First-principles data

| formula | symmetry | case | experiment | theory | result |
|---|---|---|---|---|---|
| trigonal ordered CdS₀.₅Se₀.₅ | P3m1 | substitutional As impurity at the Se site (AsSe) (site 2 of 4), dopant: As, 8.33% | - | PBE | lattice constant a 4.280 Å; lattice constant c 28.14 Å; mean distance from the doped site to its 4 nearest neighbours 2.624 Å; change in volume per atom -0.086 % |
| cubic AlCsO₂ | Fd3̄m | substitutional Cl impurity at the O site (ClO), sublattice concentration 1/16 | - | LDA | lattice constant a 8.184 Å; mean distance from the doped site to its 2 nearest neighbours 2.314 Å; change in volume per atom 4.698 % |
| tetragonal ordered Hf₀.₅Ti₀.₅N | P4/mmm | substitutional P impurity at the N site (PN) (next to 2 Hf and 4 Ti), dopant: P, 6.25% | - | PBEsol | lattice constant a 3.120 Å; lattice constant c 4.446 Å; mean distance from the doped site to its 6 nearest neighbours 2.374 Å; change in volume per atom 3.389 % |
| orthorhombic Si₄TiV | F222 | - | - | PBE | lattice constant a 4.692 Å; lattice constant b 8.126 Å; lattice constant c 8.461 Å; density 4.348 g/cm³; mean distance to the nearest neighbour 2.502 Å; shortest distance between two atoms 2.491 Å |
| monoclinic GeSiTi | C2/c | - | - | PBE | lattice constant a 4.936 Å; lattice constant b 8.471 Å; lattice constant c 4.996 Å; density 5.430 g/cm³; mean distance to the nearest neighbour 2.589 Å; β of the conventional cell 119.5 ° |
| trigonal ordered InSe₀.₇₅S₀.₂₅ | P3m1 | substitutional I impurity at the Se site (ISe) (site 1 of 3), sublattice concentration 1/12 | - | PBE+D3(BJ) | lattice constant a 4.024 Å; lattice constant c 16.57 Å; mean distance from the doped site to its 3 nearest neighbours 2.978 Å; change in volume per atom 1.851 % |
| NiCu2 | Fm-3m | - | - | r2SCAN | lattice constant a 5.406 Å; density 7.812 g/cm³; mean distance to the nearest neighbour 2.341 Å; shortest distance between two atoms 2.341 Å |
| orthorhombic Al₄MoTi | Amm2 | at a (010) biaxial strain of -1%, indices referred to the ordered structure's axes | - | PBEsol | lattice constant a 3.913 Å; lattice constant b 3.891 Å; lattice constant c 11.88 Å |
| hexagonal graphite (C) | - | - | a = 2.46, c = 6.74 Å (graphite), density 3.52 g/cm³ (hexagonal diamond (lonsdaleite, 2H), theoretical density from lattice constants) | r2SCAN+rVV10 | lattice constant a 2.457 Å; lattice constant c 6.672 Å; density 2.287 g/cm³; mean distance to the nearest neighbour 1.419 Å; mean spacing of the layers 3.336 Å |
| triclinic Ge₂Si | P1̄ | - | - | PBE | lattice constant a 4.004 Å; lattice constant b 6.935 Å; lattice constant c 10.57 Å |
| orthorhombic Si₃Ta₅ | Fmmm | substitutional Ge impurity at the Si site (GeSi) (9-fold site), sublattice concentration 1/12 | - | PBEsol | lattice constant a 9.208 Å; lattice constant b 9.214 Å; lattice constant c 11.84 Å; mean distance from the doped site to its 9 nearest neighbours 2.605 Å; change in volume per atom 0.385 % |
| monoclinic Au₂P₃ | C2/m | substitutional Cd impurity at the Au site (CdAu) (2-fold site), sublattice concentration 1/12 | - | r2SCAN | lattice constant a 5.924 Å; lattice constant b 14.46 Å; lattice constant c 4.747 Å; mean distance from the doped site to its 2 nearest neighbours 2.496 Å; change in volume per atom 0.885 % |
| CGaMo₂ MAX phase | P6₃/mmc | substitutional W impurity at the Mo site (WMo), dopant: W, 6.25% | - | r2SCAN | lattice constant a 3.062 Å; lattice constant c 13.08 Å; mean distance from the doped site to its 3 nearest neighbours 2.104 Å; change in volume per atom -0.019 % |
| rhombohedral ordered Ge₀.₇₅Si₀.₂₅ | R3m | substitutional Sb impurity at the Ge site (SbGe) (next to 4 Ge), sublattice concentration 1/48 | - | PBE | lattice constant a 4.027 Å; lattice constant c 19.79 Å; mean distance from the doped site to its 4 nearest neighbours 2.659 Å; change in volume per atom 1.373 % |
| TaMoSSe3 | P3m1 | under +1% of biaxial strain in the (0001) plane | - | PBE+D3(BJ) | lattice constant a 3.354 Å; lattice constant c 12.45 Å |
| monoclinic GeSi₂ | Cm | - | - | PBE | lattice constant a 10.92 Å; lattice constant b 3.929 Å; lattice constant c 13.01 Å |
| monoclinic ordered Cd₀.₂₅Zn₀.₇₅O | Pm | substitutional Cu impurity at the Zn site (CuZn) (site 1 of 3), sublattice concentration 1/12 | - | PBEsol | lattice constant a 5.329 Å; lattice constant b 3.290 Å; lattice constant c 5.820 Å; mean distance from the doped site to its 4 nearest neighbours 1.983 Å; change in volume per atom -0.171 % |
| NbTi3Si2Ge2 | Pmmm | Sb substituting for Si, 12.5% Sb | - | PBEsol | lattice constant a 3.611 Å; lattice constant b 4.567 Å; lattice constant c 7.533 Å; mean distance from the doped site to its 12 nearest neighbours 2.936 Å; change in volume per atom 2.253 % |
| trigonal NbSSe₃W | P3m1 | substitutional Mo impurity at the W site (MoW), sublattice concentration 1/4 | - | r2SCAN+D3(BJ) | lattice constant a 3.348 Å; lattice constant c 12.74 Å; mean distance from the doped site to its 6 nearest neighbours 2.540 Å; change in volume per atom -0.019 % |
| monoclinic Si₄TaTi | C2 | substitutional Sc impurity at the Ti site (ScTi), sublattice concentration 1/5 | - | r2SCAN | lattice constant a 3.550 Å; lattice constant b 13.82 Å; lattice constant c 3.584 Å; mean distance from the doped site to its 10 nearest neighbours 2.698 Å; change in volume per atom 1.377 % |
| 4H-SZn | P6₃mc | substitutional Ga impurity at the Zn site (GaZn) (site 1 of 2), sublattice concentration 1/16 | - | PBEsol | lattice constant a 3.805 Å; lattice constant c 12.46 Å; mean distance from the doped site to its 4 nearest neighbours 2.421 Å; change in volume per atom 1.322 % |
| Sn2GeSiO8 | Imm2 | - | - | PBEsol | lattice constant a 6.437 Å; lattice constant b 6.470 Å; lattice constant c 5.999 Å; density 6.196 g/cm³; mean distance to the nearest neighbour 1.861 Å; mean distance from Sn to its 6 nearest neighbours 2.040 Å |
| orthorhombic NiRuSi₂ | Pmn2₁ | substitutional Al impurity at the Si site (AlSi) (site 2 of 2), dopant: Al, 6.25% | - | PBE | lattice constant a 3.045 Å; lattice constant b 5.498 Å; lattice constant c 6.242 Å; mean distance from the doped site to its 8 nearest neighbours 2.523 Å; change in volume per atom 0.481 % |
| rhombohedral Bi₂MnTe₄ | R3̄m | - | a = 4.334, c = 40.91 Å (diffraction) | PBE+D3(BJ) | lattice constant a 4.280 Å; lattice constant c 40.34 Å; density 7.655 g/cm³; mean distance to the nearest neighbour 2.975 Å; mean spacing of the layers 13.45 Å |